formula; symmetry; case; functional; remark; result; expt.
orthorhombic CdNb; Pmma, orthorhombic; -; GGA-PBE; -; "DOS near E_F (about ±0.2 eV) 0.793 states/eV per atom; Fermi velocity averaged over the Fermi surface 3.754 10⁵ m/s"; -
cubic PbZrO3; Pm-3m; started as Pm-3m; GGA-PBE; -; "ρ_calc 7.840 g/cm^3; average distance from each atom to its closest neighbor 2.267 Å; length of lattice vector a 4.186 Å; smallest separation between any lead atom and another atom 2.960 Å"; density 7.9826 g/cm³ (cubic perovskite, 520 K, X-ray density from lattice constant), a = 4.16 Å (cubic perovskite, paraelectric, 523 K)
corundum-type Cr2O3; -; -0.5% (0001) biaxial strain; GGA-PBEsol; -; "maximum local spin moment 2.418 Bohr magnetons; strain energy 0.426 meV/atom; average in-plane stress (tensile positive) -1.192 GPa"; unstrained Cr2O3 (corundum, R-3c): ordered moment 2.76 μB (for Cr, extrapolated to 0 K)
cubic Ta3Ge; Pm-3n, cubic; cell parameters taken from V3Ge; GGA-PBE; -; DOS near E_F (about ±0.2 eV) 0.909 states/eV per atom; -
monoclinic Al4P3As; Pm, monoclinic; (100) in-plane biaxial strain of +1.5%, no out-of-plane cell relaxation; PET-OMAD-S+D3(BJ) (machine-learned potential); -; "strain energy 5.553 meV/atom; average in-plane stress (tensile positive) 2.801 GPa"; -
hexagonal MoWV2S8; P-6m2, hexagonal; uniaxially strained by +2% along [1-100]; HSE; -; maximum local spin moment 1.001 Bohr magnetons; -
orthorhombic Cu3Pt3Co; Imm2, orthorhombic; +1.5% (001) biaxial strain; GGA-PBEsol; -; "longest Co bond length in the first coordination shell 2.704 Å; out-of-plane strain normal to (001) -1.606 %"; -
α-Sn; -; at p = 2 GPa; r²SCAN+D3(BJ); -; volume per atom 33.3 Å3/atom; Sn (Fd-3m) at ambient pressure: volume 34.19 Å³/atom (diffraction)
tetragonal PtSmSi3; I4mm, tetragonal; -0.5% (001) biaxial strain; GGA-PBE; -; "length of lattice vector a 4.283 Å; lattice constant c 9.776 Å; ρ_calc 7.957 g/cm^3; average distance from each atom to its closest neighbor 2.557 Å; minimum distance from Sm to its nearest neighbors 3.143 Å; longest Sm bond length in the first coordination shell 3.418 Å"; -
cubic TiHfSnCaO6; F-43m, cubic; -; GGA-PBE; doubtful: it includes the strain energy of another functional's geometry; enthalpy of formation -2.76 eV atom⁻¹; -
tetragonal Ni2Ir; I4/mcm, tetragonal; -; PET-OMat-S (machine-learned potential); -; volume per atom 13.5 Å3/atom; -
hexagonal Bi2CuNi3; P-6m2, hexagonal; cell parameters taken from Ni3CuIn2; r²SCAN; -; calculated energy gap 0.00 eV; -
hexagonal CdSe; P63/mmc, hexagonal; cell parameters taken from CdS; GGA-PBEsol; -; "average distance from each atom to its closest neighbor 2.720 Å; mean Se-site bond distance (CN = 6) 2.720 Å"; -
PdTaNbS6; Cm; +1.5% uniaxial strain along [010]; PBE+D3(BJ); -; "DOS near E_F (about ±0.2 eV) 0.145 states/eV per atom; strain energy 2.017 meV/atom; uniaxial normal stress (compression negative) 2.469 GPa"; -
tetragonal AgLiSe; P4/nmm, tetragonal; +1% (001) biaxial strain; GGA-PBE; -; volume per atom 18.6 Å3/atom; -
half-Heusler BiNiMg; -; -; PW91; -; "DOS near E_F (about ±0.2 eV) 0.500 states/eV per atom; Fermi velocity averaged over the Fermi surface 6.477 10⁵ m/s"; -
rock-salt TaC; -; -; PET-OMAD-S (machine-learned potential); -; "shear modulus (VRH average) 156.3 GPa; isotropic Young's modulus in the Voigt–Reuss–Hill (VRH) scheme 400.9 GPa; elastic constant C11 663.3 GPa; elastic constant C12 129.3 GPa; elastic constant C44 107.5 GPa; Poisson's ratio (Voigt–Reuss–Hill average) 0.282"; shear modulus 220 GPa (B1, 300 K), Young's modulus 560 GPa, C11 595 GPa (B1, single crystal, ultrasonics), C12 150 GPa (B1, single crystal, neutron data), C44 153 GPa (B1, single crystal, ultrasonics), Poisson's ratio 0.24 (experiment of Brown et al. 1966)
polydymite (Ni3S4); -; -; r²SCAN; -; enthalpy of formation -0.49 eV atom⁻¹; formation enthalpy -301.2 kJ/mol, or -0.446 eV/atom (298 K)
orthorhombic MoWO6; Cmmm, orthorhombic; at p = 5 GPa; r²SCAN; -; volume per atom 14.6 Å3/atom; -
rutile (TiO2); -; -0.5% (001) biaxial strain; r²SCAN; -; "lowest zone-centre optic mode frequency (negative when imaginary) 82.04 cm^-1; average electronic part of the relative permittivity 7.017; mean long-wavelength refractive index 2.649"; unstrained TiO2 (rutile, P42/mnm): electronic permittivity 7.37 (weighted mean over directions), refractive index 2.6 (single crystal, at 1000 nm)
ScAlO3; R32; -; optB88-vdW; doubtful; hole effective mass (harmonic mean over directions) 1.832 mₑ; -
YBO3; R-3c; -; GGA-PBE; -; volume per atom 8.5 Å3/atom; YBO3 (Cmcm): volume 10.89 Å³/atom (diffraction)
orthorhombic VNbHf2O8; Cmm2, orthorhombic; uniaxially strained by -1% along [100]; GGA-PBEsol; doubtful; "DOS near E_F (about ±0.4 eV) 0.313 states/eV per atom; spin polarisation near the Fermi level 94.74 %"; -
ZrSe2; Pca21; -; LDA; doubtful: it includes the strain energy of another functional's geometry; enthalpy of formation -1.25 eV atom⁻¹; -
tetragonal Al6WTa; P4/mmm, tetragonal; -; PET-MAD-S 1.6 (machine-learned potential); -; lowest zone-centre optic mode frequency (negative when imaginary) 100.1 cm^-1; -
cubic Ru4EuP12; Im-3, cubic; -; LDA; -; volume per atom 14.9 Å3/atom; -
face-centered cubic Rh; -; -; LDA; -; "DOS near E_F (about ±0.2 eV) 1.223 states/eV per atom; Fermi velocity averaged over the Fermi surface 6.406 10⁵ m/s"; -
hexagonal GaTi2; P63/mmc, hexagonal; -; r²SCAN; -; volume per atom 16.0 Å3/atom; volume 16.15 Å³/atom (diffraction)
V12AlSn3; Pmmm; at 5 GPa; r²SCAN+rVV10; -; calculated energy gap 0.00 eV; -
tetragonal Ga2Zn2Ba; P4/nmm, tetragonal; -; SevenNet-l3i5 (machine-learned potential); -; volume per atom 22.7 Å3/atom; -
orthorhombic GeSiO4; Pmn21, orthorhombic; -; SevenNet-l3i5 (machine-learned potential); -; volume per atom 8.8 Å3/atom; -
cubic HoKCs2Cl6; Fm-3m, cubic; -; GGA-PBEsol; -; volume per atom 33.9 Å3/atom; -